Calculated properties

Compound, Space group, Case, Functional, Remark, Result, expt.
InGaAl2O6, R3, -, PBEsol, -, modulus of rigidity (Hill average) 108.9 GPa; VRH Young's modulus 277.7 GPa; C11 395.0 GPa; C12 162.7 GPa; C13 109.3 GPa, -
AlC2GaHf4, "P-6m2, No. 187", -, SevenNet-0 (machine-learned potential), -, lowest Γ-point phonon frequency excluding acoustic modes (imaginary reported as negative) 36.80 1/cm, -
Al4IrNiRu2, "R-3m, No. 166", -, PBE, -, average volume per atom 13.2 Å³/atom, -
cubic AlP, -, (001) in-plane biaxial strain of +1.6%, PBE, -, volumetric mass density 2.264 g/cm³; average nearest-neighbor distance ⟨dNN⟩ 2.400 Å; shortest Al nearest-neighbour distance 2.400 Å; maximum first-shell bond length around aluminum 2.400 Å; ε⊥ (normal to the (001) plane) -1.592 %, "unstrained AlP (zincblende, F-43m): density 2.42 g/cm³ (298 K)"
ClInLiP, "R3m, No. 160", P = 2 GPa, PBE+D3(BJ), -, average volume per atom 20.3 Å³/atom, -
Ba3Nb2O9Zr, "Cmmm, No. 65", -, TPSS, -, electronic density of states near the Fermi level (within about 0.4 eV) 0.203 states/eV per atom, -
orthorhombic NiGe, Pnma, -, LDA (VWN), -, electronic density of states near the Fermi level (within about 0.2 eV) 0.300 states/eV per atom, -
Li4Hg2SiGeO8, Pm, -, PBE, doubtful, directional harmonic mean hole mass ⟨1/mh*⟩⁻¹ 1.436 m₀, -
CoS6Sr2W, "Fm-3m, No. 225", P = 4 GPa, PBE, doubtful, electronic density of states near the Fermi level (within about 0.2 eV) 0.381 states/eV per atom; spin polarization ratio near the Fermi energy 12.16 %, -
BGaInP3, "P3m1, No. 156", -, PET-OMAD-S (machine-learned potential), -, E_form -0.03 eV/atom, -
ordered Hf0.5Zr0.5O2, "R-3m, No. 166", -, SevenNet-l3i5 (machine-learned potential), -, average volume per atom 11.1 Å³/atom, -
Hf2KScSe6, "Amm2, No. 38", fixed KYHf2Se6 cell, PBEsol, -, average nearest-neighbor distance ⟨dNN⟩ 2.667 Å; mean distance d_avg of the 5 nearest atoms from the Sc site 2.742 Å, -
PtRu3, "R-3m, No. 166", under uniaxial strain of -4.5% in the [1-100] direction, MACE-MPA-0 (machine-learned potential), -, average volume per atom 14.1 Å³/atom, -
Li2WO4, Fd-3m, -, PBEsol, -, average volume per atom 10.7 Å³/atom, Li2WO4 (C2/c): volume 10.36 Å³/atom (diffraction)
moschelite (HgI), "I4/mmm, No. 139", P = 1 GPa, SevenNet-0+D3(BJ) (machine-learned potential), -, average volume per atom 33.1 Å³/atom, HgI (I4/mmm) at ambient pressure: volume 35.39 Å³/atom (diffraction)
tetragonal rutile O2Sn, -, -, PET-MAD-S 1.6 (machine-learned potential), -, average volume per atom 12.1 Å³/atom, volume 11.91 Å³/atom (diffraction)
C3Ga4, "R-3m, No. 166", -, AM05, -, average volume per atom 12.4 Å³/atom, -
CaTiO3, Amm2, -, MACE-MPA-0 (machine-learned potential), -, E_form -3.24 eV/atom, CaTiO3 (Pnma): formation enthalpy -1660.6 kJ/mol (298 K)
PbTiCSn, Pmm2, -, PBE+D3(BJ), -, average volume per atom 21.7 Å³/atom, -
AsGaIn4Sb4, "R-3m, No. 166", -, PET-OMat-S (machine-learned potential), -, average volume per atom 26.9 Å³/atom, -
B2O6PbSn, "R-3, No. 148", -, PW91, -, average volume per atom 12.4 Å³/atom, -
Fe3Mo3Sn2, "R-3m, No. 166", -, LAK, -, electronic density of states near the Fermi level (within about 0.2 eV) 0.685 states/eV per atom; spin polarization ratio near the Fermi energy -24.34 %; largest local magnetic moment (spin contribution) 2.780 Bohr magnetons, -
Ge6Nb5Ti5, "Amm2, No. 38", -, PBEsol, -, electronic density of states near the Fermi level (within about 0.4 eV) 0.729 states/eV per atom, -
BaO6Ru2Sr, "Fm-3m, No. 225", P = 4 GPa, MACE-MPA-0 (machine-learned potential), -, average volume per atom 12.7 Å³/atom, -